First-principles data

Compound	Space group	Theory	Remark	Result	experiment
TaLuO<sub>4</sub>	P2/c	rev-vdW-DF2	-	volume per atom 12.0 Å³ per atom	volume = 11.92 Å³/atom (diffraction)
GaTaP	P4/nmm	WC	-	heat of formation -0.50 eV/atom	-
CdAlSbS	R3m	Hartree-Fock	-	calculated E<sub>g</sub>^dir 6.450 eV	-
PtGeSi	F-43m	HSE06 hybrid DFT	without LO-TO splitting	maximum zone-center phonon frequency (no LO-TO splitting) 249 cm⁻¹	-